{"compound": "L10 CoPt", "space_group": "P4/mmm", "method": "r²SCAN with spin–orbit coupling", "m_orb(Pt) for M ∥ c [μB]": 0.081, "μ_orb of Co (spins ∥ a) [μB]": 0.082}
{"compound": "Ag2ZnSnS4", "space_group": "I-42m", "method": "GW (G0W0 from r²SCAN)", "calculated band-gap energy [eV]": 1.6}
{"compound": "Na₂Sc₂UTe₆", "space_group": "C2/m", "method": "r²SCAN+rVV10", "average Bader charge of Na [e]": 0.85, "average Bader charge of Sc [e]": 1.71, "average Bader charge of U [e]": 1.79, "average Bader charge of Te [e]": -1.15}
{"compound": "BaMnF₄", "space_group": "Cmc2₁", "method": "r²SCAN with spin–orbit coupling", "orbital contribution to the Mn magnetic moment with spins oriented along [−0.84 1 0] [μB]": 0.002, "m_orb(Mn) for M ∥ c [μB]": 0.002}
{"compound": "MnPd₁₄Au", "space_group": "P4/mmm", "method": "r2SCAN", "modulus of the gold nuclear quadrupole coupling e²Qq/h [MHz]": 26.1, "highest pure quadrupole resonance frequency of gold [MHz]": 13.1}
{"compound": "Ni3Pt2", "space_group": "Fdd2", "method": "r²SCAN with spin–orbit coupling", "MAE/V [MJ/m³]": 0.53, "MCA energy [meV per magnetic atom]": 0.071, "μ₀H_K [T]": 2.3, "hardness parameter κ": 1.38, "theoretical maximum energy product [kJ/m³]": 70}
{"compound": "Im-3m Ta(110) on P4/nmm PbClF(001)", "method": "r²SCAN+rVV10 with HSE06 band edges", "remark": "this method failed a lab check: a barrier's change between two metals on one substrate", "n-type SBH [eV]": 0.45}
{"compound": "Ca₈Cu₂Au", "space_group": "Cm", "system": "197Au Mössbauer effect", "method": "r2SCAN", "nuclear quadrupole splitting of Au [mm/s]": -1.02, "Au-site Vzz [×10²¹ V/m²]": -9.52, "Au-site field-gradient asymmetry parameter": 0.20}
{"compound": "Ba₆AuP₂I₃", "space_group": "C2/m", "method": "r²SCAN+rVV10", "calculated Eg^SOC [eV]": 0.10}
{"compound": "BaMo₃O₁₀", "space_group": "P2₁/c", "system": "La_{Ba}, in the growth that favours it most", "method": "r²SCAN with HSE06 band edges", "remark": "further charges may be stable", "ΔEf(q = +1) with the Fermi energy at the VBM [eV]": -2.13, "ΔEf(q = 0) with the Fermi energy at the VBM [eV]": 1.08}
{"compound": "Y₆MoSb₂", "space_group": "P6̄2m", "method": "r2SCAN", "magnetic Curie temperature [K]": 76, "mean-field transition temperature TMF [K]": 101, "asymptotic Curie temperature [K]": 101}
{"compound": "BaMgF₄", "space_group": "Cmc2₁", "method": "r2SCAN", "average linear thermal expansivity at T = 300 K [10⁻⁶/K]": 17.2, "αL (full QHA, 300 K) [10⁻⁶/K]": 18.2, "Grüneisen parameter γ at 300 K": 1.18, "rate of pressure rise with temperature at constant volume at 300 K [MPa/K]": 2.9, "ΔVZP/V_static [% of volume]": 1.01}
{"compound": "Ni3Rh4Ir2", "space_group": "C2/m", "method": "r2SCAN", "Ir-site Vzz [×10²¹ V/m²]": 4.22, "Ir-site field-gradient asymmetry parameter": 0.45, "modulus of the iridium nuclear quadrupole coupling e²Qq/h [MHz]": 83.2, "highest pure quadrupole resonance frequency of iridium [MHz]": 42.9}
{"compound": "MoMn2P", "space_group": "Cmcm", "method": "r²SCAN with spin–orbit coupling", "μ_orb of Mn (spins ∥ a) [μB]": 0.026, "m_orb(Mn) for M ∥ c [μB]": 0.023}
{"compound": "Ca contact on InAlAs₂(001)", "method": "r2SCAN", "γ_int [J m⁻²]": -2.67}
{"compound": "Na₃Co₂PdO₆", "space_group": "C2", "method": "r²SCAN+U", "conduction-band effective mass [m_0]": 3.20}
{"compound": "CaTi2S4", "space_group": "C2/m", "method": "HSE06", "calculated min. direct gap [eV]": 1.02}
{"compound": "V₂Mn₃Ru₃", "space_group": "R3m", "method": "r²SCAN with spin–orbit coupling", "MAE/V [MJ/m³]": -0.29}
{"compound": "1T-VSe₂", "method": "r²SCAN with spin–orbit coupling", "m_orb(Se) for M ∥ c [μB]": 0.004, "μ_orb of Se (spins ∥ a) [μB]": 0.010}
{"compound": "HfO₂", "space_group": "Pca2₁", "system": "Ru_{Hf}", "method": "r²SCAN with HSE06 band edges", "(−/2−) defect level above the top of the valence band [eV]": 3.90, "(−/2−) defect level below the bottom of the conduction band [eV]": 2.18, "(2−/4−) defect level above the top of the valence band [eV]": 4.68, "(2−/4−) defect level below the bottom of the conduction band [eV]": 1.40}
{"compound": "NbV5Mo2", "space_group": "I4/mmm", "method": "r2SCAN", "shear modulus G [GPa]": 57.9, "Young modulus [GPa]": 157, "universal anisotropy index A^U": 0.77}
{"compound": "AuIrS₂", "space_group": "C2/c", "system": "197Au Mössbauer effect", "method": "r2SCAN", "nuclear quadrupole splitting of Au [mm/s]": -4.07, "Au-site Vzz [×10²¹ V/m²]": -38.1, "Au-site field-gradient asymmetry parameter": 0.20}
{"compound": "cubic Dy₂O₃", "system": "C substitutional on Dy, Wyckoff position 24d at (0.28, 0, 0.25)", "method": "r²SCAN with HSE06 band edges", "remark": "further charges may be stable; 4f levels left out", "(+/−) defect level above the top of the valence band [eV]": 3.54, "(+/−) defect level below the bottom of the conduction band [eV]": 1.94, "(−/3−) defect level above the top of the valence band [eV]": 5.02, "(−/3−) defect level below the bottom of the conduction band [eV]": 0.46}
{"compound": "PtAuZn", "space_group": "P2/m", "method": "r2SCAN", "Pt-site Vzz [×10²¹ V/m²]": 10.5, "Pt-site field-gradient asymmetry parameter": 0.09}
{"compound": "Li₂AuNpO₆", "space_group": "C2/m", "method": "r2SCAN", "modulus of the gold nuclear quadrupole coupling e²Qq/h [MHz]": 157, "highest pure quadrupole resonance frequency of gold [MHz]": 82.4}
{"compound": "BiNbO4", "space_group": "P-1", "system": "interstitial Nb", "method": "r²SCAN with HSE06 band edges", "remark": "further charges may be stable", "(+/0) defect level above the top of the valence band [eV]": 3.06, "(+/0) defect level below the bottom of the conduction band [eV]": 0.78, "(0/−) defect level above the top of the valence band [eV]": 3.34, "(0/−) defect level below the bottom of the conduction band [eV]": 0.50}
{"compound": "Be₂GeSiAs₄", "space_group": "I4̄", "system": "Hᵢ", "method": "HSE06", "(+/−) defect level above the top of the valence band [eV]": 0.77, "(+/−) defect level below the bottom of the conduction band [eV]": 0.49}
{"compound": "Cu₂HgGeSeS₃", "space_group": "Cm", "system": "Sb_{Ge}", "method": "HSE06", "(+/0) defect level above the top of the valence band [eV]": 0.85, "(+/0) defect level below the bottom of the conduction band [eV]": 0.09}
{"compound": "OsSb2", "space_group": "Pnnm", "method": "MS2", "formation energy from the elements [eV/atom]": -0.1, "experimental value": "formation enthalpy = -22.2 kJ/mol, or -0.0767 eV/atom (powder, high-temperature direct synthesis calorimetry)"}
{"compound": "NaFeIO₆", "space_group": "P312", "method": "r2SCAN", "convex hull distance ΔE_hull [meV per atom]": 13}
{"compound": "1L-SnSe₂/Pb(111)", "method": "r²SCAN+rVV10", "ΔE_vac on adding the sheet [eV]": 1.275}
{"compound": "Ba2MgB6O12", "space_group": "R-3", "system": "at 600 K", "method": "r2SCAN", "intragrain lattice thermal conductivity along c for a grain size of 100 nm [W/(m K)]": 1.1}